Computed values

1. Hf$_{2}$Rh [P$\bar{3}$m1]: SevenNet-l3i5 (machine-learned potential) formation energy -0.47 eV/atom; vs experiment: Hf2Rh (Fd-3m): formation enthalpy -201 kJ/mol, or -0.693 eV per atom (give or take 0.016)
2. Nb$_{5}$Pd [Cmmm], (010) in-plane biaxial strain of +2%: HSE06 (remark: without LO-TO splitting) highest zone-center phonon frequency 226 cm-1